Q: What does GLLB-SC give for boron nitride (BN) (Fmm2) ((010) biaxial strain, ε = -2.4%)?
A: The calculated minimum direct energy gap is 7.444 eV.
When BN (hexagonal (layered), P63/mmc) is measured, the smallest direct gap is 6.42 eV (film, 300 K, photocurrent excitation spectroscopy).

Task: estimate the HSE06@PBE result for kyanite (Al2SiO5) (P-1) (+1.5% uniaxial strain along [001]).
Answer: calculated minimum direct energy gap 7.753 eV
As measured, unstrained Al2SiO5 (kyanite, P-1) has a band gap of 9.4 eV (300 K, normal-incidence specular reflectance).

Q: What does DFT-PBEsol give for scandia (Sc2O3) (Pbcn)?
A: The calculated minimum direct energy gap is 3.656 eV.
Experiment gives Sc2O3 (Ia-3) a band gap of 6.0 eV (approximate).

Task: estimate the PBE+rVV10L result for CuZn2GaS4 (I-42m) (+2% axial strain in the [001] direction).
Answer: calculated minimum direct energy gap 1.346 eV

Q: What does r2SCAN+D4 give for cubic gallium antimonide?
A: The calculated minimum direct energy gap is 0.487 eV.
Measurements on GaSb (F-43m) find a band gap of 0.73 eV (zincblende, 300 K).

Q: What does DFT-PBE give for cubic perovskite PTO (starting from the Pm-3m structure)?
A: The calculated minimum direct energy gap is 1.499 eV.

Q: What does DFT-PBE give for Zr2GeSiO8 (Cmm2)?
A: The calculated minimum direct energy gap is 2.467 eV.

Q: What does HSE06@PBE give for ZnCdIn4Se8 (C2)?
A: The calculated minimum direct energy gap is 1.746 eV.